DFT results

compound, symmetry, system, functional, remark, mean atomic volume [Å^3/atom], lab value
In3P2Sb, C222, -, GGA-PBEsol, -, 28.2, -
ZrReS4, #187, -, PBE+D3(BJ), -, 19.4, -
TaVS5, #25, -, optB88-vdW, -, 24.5, -
aluminum nitride (AlN), #194, -, GGA-PBEsol, -, 8.5, AlN (P63mc): volume 10.43 Å³/atom (diffraction)
Al2NP, #160, uniaxial strain ∥ [1-100]: +1.6%, PET-OMat-S (machine-learned potential), -, 15.3, -
ordered Hf0.5Ti0.5WO4, #65, uniaxial strain ∥ [001]: -0.5%, GGA-PBE, -, 11.6, -
antifluorite lithium selenide, -, -, PBE+D3(BJ), -, 16.8, volume 18.05 Å³/atom (diffraction)
Ba2LaFe3O9, P-3m1, -, PET-OMat-S (machine-learned potential), -, 12.7, -
Fe2Co3Ni3, #115, biaxially strained by -2.4% in the (001) plane, MACE-MPA-0 (machine-learned potential), -, 11.0, -
silicon carbide (SiC), #166, -, LDA, -, 10.8, SiC (R3m): volume 10.36 Å³/atom (diffraction)
YSc, #187, uniaxial strain ∥ [0001]: +1.5%, GGA-PBEsol, -, 27.6, -
Mg3CTe, Pm-3m, -1.2% biaxial strain in the (001) plane, GGA-PBEsol, -, 17.5, -
TiNiGe2, #31, biaxially strained by -2.25% in the (001) plane, SevenNet-l3i5 (machine-learned potential), doubtful: it relaxed to a cell whose proportions differ from the given one's by over 8%, 14.6, -
SnCdS2, #123, -, LDA, -, 21.0, -
ordered Cd0.8Hg0.2Te, #44, uniaxial strain ∥ [100]: +1%, LDA, -, 33.4, -
ordered Al0.75In0.25, #221, -, GGA-PBE, -, 19.2, -
Tl6Sb5Bi, P-4m2, -, GGA-PBE, -, 39.9, -
Hf3Zr2N5, R-3m, -1% biaxial strain in the (0001) plane, MACE-MPA-0 (machine-learned potential), -, 11.8, -
MnP-type platinum monogermanide, -, biaxially strained by -0.8% in the (001) plane, r²SCAN, -, 16.3, unstrained PtGe (Pnma): volume 16.14 Å³/atom (diffraction)
spinel MgTi2O4, -, biaxially strained by -0.8% in the (001) plane, PET-OMat-S (machine-learned potential), -, 11.1, -
ordered Mg0.25Zn0.75S0.25Se0.75, #6, biaxially strained by +1% in the (001) plane, MACE-MPA-0 (machine-learned potential), -, 23.8, -
TaGeSi, #107, uniaxial strain ∥ [110]: +2%, r²SCAN, -, 15.5, -
FeCoNi2, Pmma, -0.8% biaxial strain in the (001) plane, GGA-PBEsol, -, 10.4, -
YAl2Si2, #164, -, r²SCAN, -, 20.0, volume 20.06 Å³/atom (diffraction)